Calculated properties

formula	symmetry	case	method	result	measured
LaMnSi₂	Cmcm	-3% biaxial strain in the (100) plane	PBEsol	a-axis lattice constant 4.220 angstrom; unit-cell edge length b 16.99 angstrom; c-axis length 3.872 angstrom; crystallographic density Dx 5.982 g/cm^3; mean nearest-neighbour distance 2.497 angstrom; minimum first-shell distance around La 3.069 angstrom	LaMnSi2 (Cmcm): a = 4.191, b = 17.68, c = 4.073 Å (293 K, diffraction, on the paper's own axes)
Cd₃ZnSeTe₃	R3m	-	r2SCAN	a-axis lattice constant 4.480 angstrom; c-axis length 44.08 angstrom; crystallographic density Dx 5.620 g/cm^3; mean nearest-neighbour distance 2.701 angstrom; minimum first-shell distance around Te 2.647 angstrom; maximum distance from Te to its first-shell neighbors 2.842 angstrom	-
TaWAs₂Cl₂	P-6m2	at 6 GPa	PBE+D3(BJ)	a-axis lattice constant 2.971 angstrom; c-axis length 13.31 angstrom; crystallographic density Dx 9.558 g/cm^3; mean nearest-neighbour distance 2.601 angstrom; minimum first-shell distance around W 2.510 angstrom; maximum distance from W to its first-shell neighbors 2.510 angstrom	-
silver indium diselenide	P4/nmm	-	PBEsol	a-axis lattice constant 3.913 angstrom; c-axis length 11.45 angstrom; crystallographic density Dx 7.212 g/cm^3; mean nearest-neighbour distance 2.730 angstrom; minimum first-shell distance around In 2.685 angstrom; maximum distance from In to its first-shell neighbors 2.923 angstrom	AgInSe2 (chalcopyrite, I-42d): density = 5.81 g/cm³ (X-ray)
θ-Al2O3	C2/m	-3% biaxial strain in the (001) plane	PBEsol	a-axis lattice constant 11.46 angstrom; unit-cell edge length b 2.832 angstrom; c-axis length 5.753 angstrom; crystallographic density Dx 3.742 g/cm^3; mean nearest-neighbour distance 1.778 angstrom; minimum first-shell distance around Al 1.744 angstrom	Al2O3 (C2/m): a = 11.854, b = 2.904, c = 5.622 Å (neutron powder diffraction, on the paper's own axes); unstrained Al2O3 (θ, C2/m): density = 3.6 g/cm³ (approximate value)
Dy2FeSi2	C2/m	-	PBE	a-axis lattice constant 10.51 angstrom; unit-cell edge length b 4.135 angstrom; c-axis length 9.969 angstrom; β angle of the conventional unit cell 119.5 °	-
potassium trisulfide	Cmc2₁	+1.5% biaxial strain in the (001) plane	PBEsol	a-axis lattice constant 7.271 angstrom; unit-cell edge length b 10.15 angstrom; c-axis length 7.210 angstrom; crystallographic density Dx 2.176 g/cm^3; mean nearest-neighbour distance 2.512 angstrom; minimum first-shell distance around K 3.109 angstrom	K2S3 (Cmc21): a = 7.309, b = 9.914, c = 7.473 Å (diffraction, on the paper's own axes); unstrained K2S3 (Cmc21): density = 2.146 g/cm³ (X-ray density)
magnesium germanium nitride	R3m	-1% biaxial strain in the (0001) plane	PBE	a-axis lattice constant 3.202 angstrom; c-axis length 16.39 angstrom; crystallographic density Dx 4.277 g/cm^3; mean nearest-neighbour distance 1.885 angstrom; minimum first-shell distance around Mg 1.997 angstrom; maximum distance from Mg to its first-shell neighbors 2.163 angstrom	unstrained MgGeN2 (Pna21): density = 4.41 g/cm³ (X-ray density, X-ray powder diffraction)
Pt2PdNiSi4	Pm	-	PBE	a-axis lattice constant 5.529 angstrom; unit-cell edge length b 3.524 angstrom; c-axis length 5.967 angstrom; crystallographic density Dx 9.535 g/cm^3; mean nearest-neighbour distance 2.395 angstrom; β angle of the conventional unit cell 90.29 °	-
IrCu₃Al₈	C222	+3% biaxial strain in the (010) plane	r2SCAN	a-axis lattice constant 5.006 angstrom; unit-cell edge length b 8.235 angstrom; c-axis length 8.865 angstrom; crystallographic density Dx 5.440 g/cm^3; mean nearest-neighbour distance 2.554 angstrom; minimum first-shell distance around Ir 2.503 angstrom	-
PdNiGeSi	Pm	-	PBEsol	a-axis lattice constant 5.471 angstrom; unit-cell edge length b 3.437 angstrom; c-axis length 5.914 angstrom; crystallographic density Dx 7.939 g/cm^3; mean nearest-neighbour distance 2.369 angstrom; β angle of the conventional unit cell 90.29 °	-
WSi₃O₈	C2	-2% uniaxial strain along [001]	PBEsol	a-axis lattice constant 7.915 angstrom; unit-cell edge length b 6.244 angstrom; c-axis length 7.823 angstrom; crystallographic density Dx 3.404 g/cm^3; mean nearest-neighbour distance 1.644 angstrom; minimum first-shell distance around W 1.864 angstrom	-
NaSr₃BiO₆	R-3c	+1.2% uniaxial strain along [1-100]	PBE	a-axis lattice constant 10.16 angstrom; c-axis length 11.87 angstrom; crystallographic density Dx 5.592 g/cm^3; mean nearest-neighbour distance 2.272 angstrom; minimum first-shell distance around Na 2.469 angstrom; maximum distance from Na to its first-shell neighbors 2.495 angstrom	-
HfZr3C3N	R3m	+1.6% biaxial strain in the (11-20) plane	PBEsol	a-axis lattice constant 3.309 angstrom; c-axis length 32.55 angstrom; crystallographic density Dx 8.205 g/cm^3; mean nearest-neighbour distance 2.297 angstrom; minimum first-shell distance around N 2.317 angstrom; maximum distance from N to its first-shell neighbors 2.393 angstrom	-
Hf₃ZrO₈	Pmm2	+3% biaxial strain in the (010) plane	PBEsol	a-axis lattice constant 3.679 angstrom; unit-cell edge length b 6.978 angstrom; c-axis length 5.324 angstrom; crystallographic density Dx 9.170 g/cm^3; mean nearest-neighbour distance 2.050 angstrom; minimum first-shell distance around Zr 2.036 angstrom	-
BaZrTe₆	Amm2	-	PBE+D3(BJ)	a-axis lattice constant 4.311 angstrom; unit-cell edge length b 4.327 angstrom; c-axis length 26.08 angstrom; crystallographic density Dx 6.788 g/cm^3; mean nearest-neighbour distance 3.087 angstrom; minimum first-shell distance around Zr 2.935 angstrom	-
NaCuVO₄	Cmcm	-	PBEsol	a-axis lattice constant 5.611 angstrom; unit-cell edge length b 8.538 angstrom; c-axis length 6.882 angstrom; crystallographic density Dx 4.059 g/cm^3; mean nearest-neighbour distance 1.814 angstrom	-
Ba₃BPO₃	P6₃/mmc	+1% biaxial strain in the (0001) plane	PBEsol	a-axis lattice constant 5.524 angstrom; c-axis length 13.24 angstrom; crystallographic density Dx 4.763 g/cm^3; mean nearest-neighbour distance 2.131 angstrom; minimum first-shell distance around Ba 2.695 angstrom; maximum distance from Ba to its first-shell neighbors 2.769 angstrom	unstrained Ba3BPO3 (P63/mmc): a = 5.502, c = 13.506 Å (diffraction)
InAl₃N₄	Pm	+3% biaxial strain in the (001) plane	PBE	a-axis lattice constant 5.390 angstrom; unit-cell edge length b 3.317 angstrom; c-axis length 5.525 angstrom; crystallographic density Dx 4.232 g/cm^3; mean nearest-neighbour distance 1.946 angstrom; minimum first-shell distance around Al 1.865 angstrom	-
InGaAl₂O₆	Cm	-1% uniaxial strain along [100]	PBE	a-axis lattice constant 11.34 angstrom; unit-cell edge length b 3.173 angstrom; c-axis length 6.805 angstrom; crystallographic density Dx 4.810 g/cm^3; mean nearest-neighbour distance 1.850 angstrom; minimum first-shell distance around O 1.747 angstrom	-
Er₃Ni₆As₂P₄	Immm	-	PBE	a-axis lattice constant 3.900 angstrom; unit-cell edge length b 9.563 angstrom; c-axis length 11.70 angstrom	-
Ba₂LaNbO₆	C2/m	+0.75% biaxial strain in the (010) plane	r2SCAN	a-axis lattice constant 10.61 angstrom; unit-cell edge length b 6.049 angstrom; c-axis length 6.214 angstrom; crystallographic density Dx 6.138 g/cm^3; mean nearest-neighbour distance 2.188 angstrom; minimum first-shell distance around La 2.385 angstrom	-
Ag₂CoNiF₇	C2/m	-	PBE+U	a-axis lattice constant 12.95 angstrom; unit-cell edge length b 7.410 angstrom; c-axis length 7.506 angstrom; β angle of the conventional unit cell 125.4 °	-
W2GeSi3	Cmmm	at 7.5 GPa	PBEsol	a-axis lattice constant 4.517 angstrom; unit-cell edge length b 7.833 angstrom; c-axis length 9.036 angstrom; crystallographic density Dx 10.90 g/cm^3; mean nearest-neighbour distance 2.582 angstrom; minimum first-shell distance around Si 2.573 angstrom	-
TiMoS4	P-6m2	+1.5% uniaxial strain along [1-100]	PBE+D3(BJ)	a-axis lattice constant 3.252 angstrom; c-axis length 11.83 angstrom; crystallographic density Dx 4.211 g/cm^3; mean nearest-neighbour distance 2.411 angstrom; minimum first-shell distance around Ti 2.409 angstrom; maximum distance from Ti to its first-shell neighbors 2.413 angstrom	-
Cd3HgS3Se	Pm	-	PBEsol	a-axis lattice constant 6.821 angstrom; unit-cell edge length b 4.185 angstrom; c-axis length 7.244 angstrom; crystallographic density Dx 5.726 g/cm^3; mean nearest-neighbour distance 2.545 angstrom; β angle of the conventional unit cell 90.04 °	-
Rb₂Fe₂Si₂O₇	P-31m	-	PBE+U	a-axis lattice constant 5.272 angstrom; c-axis length 6.801 angstrom	-
InVTe₄	P-6m2	spins ferromagnetic	PBE+D3(BJ)	a-axis lattice constant 3.822 angstrom; c-axis length 12.74 angstrom; crystallographic density Dx 6.963 g/cm^3; mean nearest-neighbour distance 2.850 angstrom	-
ZrPt₃Se₈	P2/m	-	PBE+D3(BJ)	a-axis lattice constant 6.371 angstrom; unit-cell edge length b 3.751 angstrom; c-axis length 10.73 angstrom; crystallographic density Dx 8.471 g/cm^3; mean nearest-neighbour distance 2.551 angstrom; β angle of the conventional unit cell 90.79 °	-
Fe₃Co₂Pd	Cmmm	-	PBE	a-axis lattice constant 4.018 angstrom; unit-cell edge length b 11.94 angstrom; c-axis length 3.105 angstrom; crystallographic density Dx 8.739 g/cm^3; mean nearest-neighbour distance 2.479 angstrom	-
MoNbAl₄	P2	at 5 GPa	PBE	a-axis lattice constant 4.876 angstrom; unit-cell edge length b 6.858 angstrom; c-axis length 8.419 angstrom; crystallographic density Dx 5.251 g/cm^3; mean nearest-neighbour distance 2.633 angstrom; minimum first-shell distance around Mo 2.606 angstrom	-
CoNi₃Al₄	P4/mmm	at 6 GPa	PBEsol	a-axis lattice constant 2.816 angstrom; c-axis length 11.35 angstrom; crystallographic density Dx 6.328 g/cm^3; mean nearest-neighbour distance 2.441 angstrom; minimum first-shell distance around Al 2.432 angstrom; maximum distance from Al to its first-shell neighbors 2.455 angstrom	-